Calculated properties

crystal	symmetry	case	functional	remark	result	lab value
Sn3SiO8	Immm, no. 71	-	r2SCAN meta-GGA	-	computed E_gap 2.1 eV	-
L12 PtCu3	-	at 12 GPa	PW91	doubtful	DOS within ~0.2 eV of E_F 0.431 states/eV per atom; avg. Fermi velocity v_F 5.514 10⁵ m/s	-
cubic CeO2	-	-	SevenNet-0 (machine-learned potential)	-	volume 14 Å³ per atom	volume = 13.18 Å³/atom (298 K, diffraction)
RuRhAgCu	F-43m, no. 216	-	DFT-LDA	-	computed E_gap 0.0 eV	-
InAlN2	P3m1, no. 156	(0001) biaxial strain, ε = -0.8%	GGA-PBEsol	-	aggregate shear-wave velocity V_S 3.712 km s⁻¹; Debye temperature derived from elastic moduli 528.5 K	-
GaAlN2	P3m1, no. 156	+2% biaxial strain in (11-20), no Poisson relaxation	PBE+D3	-	electron effective mass 0.21 m_e	-
C15 ZrMo2	Fd-3m	-1.2% biaxial strain in the (001) plane	RPBE	-	DOS within ~0.2 eV of E_F 0.541 states/eV per atom	-
Ba2AsCl	R-3m, no. 166	-	HSE06@PBE	-	computed minimum direct band gap 1.710 eV	-
MoNbSi	P3m1, no. 156	-	GGA-PBEsol	-	C13 176.8 GPa; C33 258.9 GPa; C44 63.18 GPa; Drude plasma energy ħω_p averaged over directions 5.987 eV; intraband plasma frequency ω_p (E ∥ ab) 6.059 eV; Drude ħω_p (c-axis component) 5.840 eV	-
Ta2Mo3	R-3m	-	EAM (force field)	-	volume 17 Å³ per atom	-
InGa3Sb4	P-4m2	-	GGA-PBEsol	-	C44 32.52 GPa; ν_H 0.275; calculated Vickers hardness (empirical relation) 3.905 GPa; longitudinal acoustic velocity (polycrystalline average) 3.858 km s⁻¹; aggregate shear-wave velocity V_S 2.149 km s⁻¹; Debye temperature derived from elastic moduli 229.1 K	-
alpha′-Ag3In	Pm-3m, no. 221	-	rev-vdW-DF2	-	computed E_gap 0.0 eV	-
BaAu2	P6/mmm, no. 191	-	GGA-PBEsol	-	resistivity ρ at 300 K 19 μΩ cm	-
Li2CP2	I4/mmm	-	GGA-PBEsol	-	volume 24 Å³ per atom	-
InBPSb	R3m, no. 160	(0001) biaxial strain, ε = -1.5%	optB88-vdW	-	ΔE vs. the undeformed cell 4.975 meV atom⁻¹; mean biaxial stress (tension positive) -2.364 GPa	-
WMoIrPt	Pmm2, no. 25	-	r2SCAN meta-GGA	-	ν_H 0.262; longitudinal acoustic velocity (polycrystalline average) 5.578 km s⁻¹; aggregate shear-wave velocity V_S 3.166 km s⁻¹; Debye temperature derived from elastic moduli 425.2 K	-
Si2GeSn	P-4m2	-1.5% biaxial strain in the (001) plane, other dimensions held	GGA-PBEsol	-	ΔE vs. the undeformed cell 5.657 meV atom⁻¹; mean biaxial stress (tension positive) -2.609 GPa	-
TaWMoAs3	P3m1	-	PW91	doubtful: it includes the strain energy of another functional's geometry	E_f -0.1 eV atom⁻¹	-
CrB-type NbB	Cmcm, no. 63	-	PET-OMat-S (machine-learned potential)	-	E_f -0.8 eV atom⁻¹	-
CsCl-type RuSi	Pm-3m	+1.5% uniaxial strain along [110], other dimensions held	GGA-PBE	doubtful	DOS within ~0.2 eV of E_F 0.140 states/eV per atom	-
NaAg2	Fd-3m, no. 227	-	revPBE+D3(BJ)	-	DOS within ~0.2 eV of E_F 0.273 states/eV per atom	-
RuTi	Pm-3m, no. 221	fixed RuAl cell	PW91	-	Debye temperature derived from elastic moduli 525.6 K	-
LiF	Fm-3m	-	GGA-PBEsol	without LO-TO splitting	ω_max(Γ) 315 cm-1	highest zone-centre phonon = 305.2 cm⁻¹
SrHgO2	R-3m, no. 166	-	GGA-PBE	-	softest optical mode frequency at q = 0 (negative if unstable) 87.76 cm-1	-
2H-SnS2	P-3m1	+0.75% biaxial strain in the (0001) plane	r²SCAN+rVV10	-	electron effective mass 0.43 m_e	-
rock-salt BaSe	Fm-3m	at 1.5 GPa	GGA-PBEsol	-	B_0 47 GPa	BaSe (NaCl type, Fm-3m) at ambient pressure: bulk modulus = 36 GPa (mean cation polyhedral modulus, equals crystal's by symmetry)
IrCuAl2	P4/mmm, no. 123	-	PET-OMat-S (machine-learned potential)	-	B_0 169 GPa	-
cubic BN	-	ε_[001] = +3.6%, uniaxial	GGA-PBEsol	-	density 3.430 g/cm^3; avg. NN distance r_NN 1.575 Å; d_min(B–first shell) 1.575 Å; maximum first-shell B–neighbour separation r_max 1.575 Å; mean transverse strain ε_trans -0.590 %	unstrained BN (zinc blende (c-BN), F-43m): density = 3.47 g/cm³
Li3Au	Fm-3m, no. 225	uniaxial ε_[001] = +3%, ε_⊥ = 0	DFT-LDA	-	DOS within ~0.2 eV of E_F 0.329 states/eV per atom; avg. Fermi velocity v_F 7.254 10⁵ m/s; ΔE vs. the undeformed cell 1.674 meV atom⁻¹; uniaxial stress σ (positive in tension) 1.183 GPa	-
alpha-quartz SiO2	P3121, no. 152	-	GGA-PBEsol	-	volume 13 Å³ per atom	volume = 12.58 Å³/atom (298 K, diffraction)
LuBi2O4I	P4/mmm, no. 123	-	HSE06@PBE	-	computed minimum direct band gap 2.935 eV	-
Na2Te	Fm-3m	-0.8% biaxial strain in the (001) plane	PET-OMat-S (machine-learned potential)	-	volume 33 Å³ per atom	unstrained Na2Te (Fm-3m): volume = 32.60 Å³/atom (diffraction)